Computed values

Compound & Symmetry & Case & Method & Remark & Result & expt. \\
\hline
Hf$_3$AlC & Cmcm & - & HSE12s & - & calculated band gap 0.00 eV & - \\
L12 MnPt3 & Pm-3m & Nb substituting for Pt, 1 in 24 & HSE & - & density of states within about 0.4 eV of the Fermi level 0.432 states/eV per atom; spin polarisation near the Fermi level 3.30 %; largest spin moment on one atom 4.378 μB & - \\
GaAlSe3 & C2/m & sheet, 2 layers & vdW-DF-C09 & - & mean electron mass 0.21 m_e & - \\
Fe$_5$PtPdNi$_3$ & Amm2 & (010) slab, film 3.6 angstroms in thickness & HSE & - & density of states within about 0.2 eV of the Fermi level 0.302 states/eV per atom; largest spin moment on one atom 3.424 μB & - \\
Pb$_2$CdI$_6$ & P$\bar{3}$1m & two-dimensional crystal, 1-layer slab & HSE06+D3 & - & cleavage energy 0.12 J/m2 & - \\
RbLaS2 & R-3m & (11-20) face, 6.4 Å thick layer & HSE & - & surface energy 0.68 J/m2 & - \\
Sr3Mg2Au3Sn & Amm2 & (010) surface, 13.5 Å film & GGA-PBEsol & - & surface energy 0.84 J/m2 & - \\
rock salt SrTe & - & - & GW (G0W0@PBE) & - & calculated band gap 2.67 eV & smallest direct gap = 3.6 eV (optical spectroscopy) \\
Sr$_2$Ag$_6$Sn & P$\bar{3}$m1 & (10$\bar{1}$0) slab, film 10.3 angstroms in thickness & r²SCAN & - & surface energy 0.71 J/m2 & - \\
SrIrNiSb$_2$ & P4/nmm & (100) slab, film 13.6 angstroms in thickness & MVS & - & density of states within about 0.2 eV of the Fermi level 0.603 states/eV per atom & - \\
MgZrTiO$_5$ & C2/m & - & GGA-PBEsol & without LO-TO splitting & top optical phonon 752 cm-1 & - \\
TiV$_2$Co$_9$ & P4/mmm & neutral missing Co atom (site 1 of 4), vs. pure elements, 48 atoms/cell & GGA-PBEsol & - & defect formation energy 2.17 eV & - \\
BaIr$_2$Sn$_2$ & P4/nmm & (100) slab, film 9.1 angstroms in thickness & GGA-PBEsol & - & surface energy 0.96 J/m2 & - \\
Sn$_5$Se$_4$ & P2$_1$/c & - & GGA-PBEsol & - & shear modulus (Hill average) 17.87 GPa; Young's modulus (Hill average) 46.31 GPa; Poisson's ratio (Hill average) 0.296; longitudinal speed of sound in a polycrystal 3.181 km/s; transverse speed of sound in a polycrystal 1.714 km/s; elastic Debye temperature 188.5 K & - \\
BaCuBiAs & P4/nmm & (100) surface, 6.5 Å film & vdW-DF2 & - & work function 3.92 eV & - \\
RuAl$_6$ & Cmcm & Cr on the Ru site, on 1 of 4 sublattice sites & r2SCAN+rVV10 & doubtful & substitution energy 1.88 eV & - \\
ordered Hf$_{0.5}$Ti$_{0.5}$Ag & P4mm & (110) slab, film 7.1 angstroms in thickness & mTASK & - & work function 3.80 eV & - \\
Cu2InSeS2 & Cc & Te substituting for Se, 1 in 6 & PET-OMat-S (machine-learned potential) & - & substitution energy 0.35 eV & - \\
BaFe2Se4 & I4/m & (101) surface, 4.3 Å film & PBEsol+DMFT & not the ground state & largest lasting moment of a d shell in the paramagnet 1.925 μB; largest instantaneous moment of a d shell 2.392 μB & - \\
VCoSi & Pnma & (001) slab, film 10.1 angstroms in thickness & r²SCAN & - & mean distance to the nearest neighbour 2.314 Å; distance between the film's outermost nuclei 8.720 Å; shortest distance between two atoms 2.220 Å & - \\
Rh$_2$Pt & Pnma & neutral missing Pt atom, 24-atom supercell & HSE03 & - & density of states within about 0.4 eV of the Fermi level 1.170 states/eV per atom & - \\
Ti$_2$FePtSb$_2$ & Fdd2 & As on the Sb site, on 1 of 8 sublattice sites & TPSSh & - & calculated widest gap near the Fermi level 1.396 eV; calculated gap between filled and empty levels 1.396 eV & - \\
CaCoF$_4$ & I4$_1$/a & (101) slab, film 9.4 angstroms in thickness & HSE & - & calculated band gap 5.16 eV & - \\
Hf$_2$PdGe$_2$ & P4/mbm & As on the Ge site, on 1 of 12 sublattice sites & HSE & - & substitution energy 0.03 eV & - \\
MoAs2 & C2/m & (110) surface, 6.1 Å film & WC & - & density of states within about 0.2 eV of the Fermi level 0.719 states/eV per atom & - \\
Ru$_5$Ir$_2$Ni$_3$ & P3m1 & - & MACE-MPA-0 (machine-learned potential) & - & elastic constant C44 125.7 GPa; Poisson's ratio (Hill average) 0.275 & - \\
Ti$_2$SnN & R3m & (11$\bar{2}$0) slab, film 9.2 angstroms in thickness & r²SCAN & - & surface energy 1.51 J/m2 & - \\
ZrTa$_5$Nb$_4$ & P4/mmm & - & HSE & - & density of states within about 0.2 eV of the Fermi level 1.120 states/eV per atom & - \\
Sr$_2$Rh$_4$Sn$_3$Bi & P$\bar{4}$m2 & neutral missing Sr atom, 30-atom supercell & optB88-vdW & - & density of states within about 0.4 eV of the Fermi level 0.591 states/eV per atom & - \\
α-AgGaO$_2$ & R$\bar{3}$m & Cr on the Ga site, on 1 of 7 sublattice sites & HSE & doubtful: it includes the strain energy of another functional's geometry & substitution energy -1.11 eV & - \\
fergusonite YNbO$_4$ & - & Sc on the Nb site, on 1 of 4 sublattice sites & GGA-PBEsol & - & substitution energy 3.56 eV & - \\
Mn$_4$CuO$_8$ & C2/m & (100) slab, film 7.6 angstroms in thickness & GGA-PBEsol & - & net moment 0.99 μB/atom & - \\